tetragonal Cu1 Mg1 N4 P1 Si1(100) surface [No. 82] / r²SCAN / γ_surf: 2.58 J m⁻²
rhombohedral K1 N4 Ti3 [No. 166] / r²SCAN / bulk elastic modulus: 183 GPa
Pb2TiO4 [P42/mbc] / HSE / calculated smallest direct band-gap energy E_g,dir: 2.71 eV / calculated band gap including spin-orbit coupling: 2.48 eV
Zr4O2N3 [P63/mmc] / r²SCAN / average volume per atom: 12.4 Å³/atom
trigonal F3 O6 Sb1 Ta2 [No. 165] / r²SCAN / elongation of the equilibrium crystal shape: 1 / flatness of the Wulff polyhedron: 1.56 / Wulff area ratio A_{hkl}/A_total for the dominant form: 35 % / weighted surface energy of the Wulff shape: 0.98 J m⁻² / formation energy ΔE_f for a 5 nm crystallite: -2.674 eV/atom / equilibrium morphology sphericity: 0.90
Bi2Hf35Ti11O96 [Cm] / r²SCAN / magnetization M: 0.00 μ_B/atom
orthorhombic S4 Sc2 Sr1 [No. 62] / r²SCAN+rVV10 / calculated density: 3.38 g/cm3 / ΔE vs. competing phases: -48 meV atom⁻¹ / cohesive energy of the solid: 5.58 eV/atom
triclinic Fe1 Hf3 Mo17 Ni1 S39 [No. 1] / r²SCAN / magnetization M: 0.00 μ_B/atom
rhombohedral O6 Ra2 Te1 Zn1 [No. 166] / r²SCAN / bulk elastic modulus: 112 GPa
tetragonal Be1 Cu1 In1 Mg1 Te4 [No. 82] / r²SCAN+rVV10 / shear modulus G: 22 GPa / modulus of elasticity: 57 GPa
NaZn3AlSe5 [P212121] / HSE / calculated smallest direct band-gap energy E_g,dir: 2.79 eV
hexagonal Ca1 O11 Ta4 [No. 182] / HSE / calculated smallest direct band-gap energy E_g,dir: 5.22 eV; vs measured: band gap = 4.4 eV (powder)
tetragonal tantalum borate [No. 141] / an optimally tuned hybrid (PBE-based, with a spin-orbit correction) / calculated difference between the minimum direct gap and the fundamental gap with the optimally tuned hybrid functional: 0.05 eV
monoclinic Hf1 Mg1 O6 Sm2(111) surface [No. 14], against: GaAs / r²SCAN (remark: 4f levels left out) / semilocal ionization energy: 6.92 eV / E_vac − E_CBM (semilocal DFT): 1.75 eV
orthorhombic gallium orthoarsenate(112) surface [No. 63] / r²SCAN+rVV10 / semilocal ionization energy: 8.02 eV / E_vac − E_CBM (semilocal DFT): 5.25 eV
trigonal O6 Te1 Tl2(10-10) surface [No. 150], on: anion / r²SCAN / H adsorption energy at an anion site: -1.96 eV